First-principles data

Compound, Symmetry, Case, Theory, Atomic volume [A^3/atom], measured
AlB2-type HfB2, #191, ε_biax = +0.75% in the (10-10) plane, r²SCAN, 10.0, unstrained HfB2 (P6/mmm): volume = 9.90 Å³/atom (diffraction)
TaTi5Rh2, #115, -, r²SCAN, 15.8, -
Pb4SeS2Te, #12, -, GGA-PBEsol, 28.1, -
Hg2Zn4S5Se, R3m, -1% biaxial strain in the (0001) plane, GGA-PBEsol, 21.4, -
InB4P4Sb, #82, -, GGA-PBEsol, 14.8, -
CrHfAs2, #164, -, GGA-PBEsol, 17.6, -
Mg2HfTiO6, R3, +1.5% uniaxial strain along [0001], r2SCAN-L, 10.8, -
CuAgAl2Se2Te2, #1, -, HSE06, 26.1, -
GaBNAs, #187, ε_biax = -0.5% in the (0001) plane, rev-vdW-DF2, 16.1, -
Mg2Hf2AsP3, #6, at 1.5 GPa, r2SCAN+D3(BJ), 18.6, -
NiSnGe, #216, -, r²SCAN, 17.7, -
w-BN, -, ε_biax = +0.5% in the (11-20) plane, r²SCAN, 6.0, unstrained BN (F-43m): volume = 5.91 Å³/atom (diffraction)
Be2CdS2Se, Cmc21, -, PET-OMat-S (machine-learned potential), 18.5, -
hexagonal Mn3Ge, -, -, HSE06, 16.5, -
V2Nb2CN3, #25, -, r²SCAN, 9.9, -
Cu5AgSi, #123, -, r2SCAN+SOC, 13.3, -
Hf2ZrTi3Nb3Pd3, #35, -, GGA-PBEsol, 17.2, -
Cd3ZnHgSe4Te, #8, -, MACE-MPA-0 (machine-learned potential), 30.2, -
L12 AuCu3, #221, -, LDA, 12.3, volume = 13.08 Å³/atom (diffraction)
In2Ga3AlAs6, #25, -, r²SCAN, 24.6, -
ZrAgGa2, #123, ε_biax = +3% in the (001) plane, LDA, 17.1, -
CaAgAs, #216, -, r2SCAN+D3(BJ), 22.7, CaAgAs (P-62m): volume = 21.32 Å³/atom (diffraction)
Mg2ScAu, #99, -, PET-OMat-S (machine-learned potential), 20.8, -
LaPdCuZn, #160, ε_biax = -2.4% in the (11-20) plane, HSE06, 19.9, -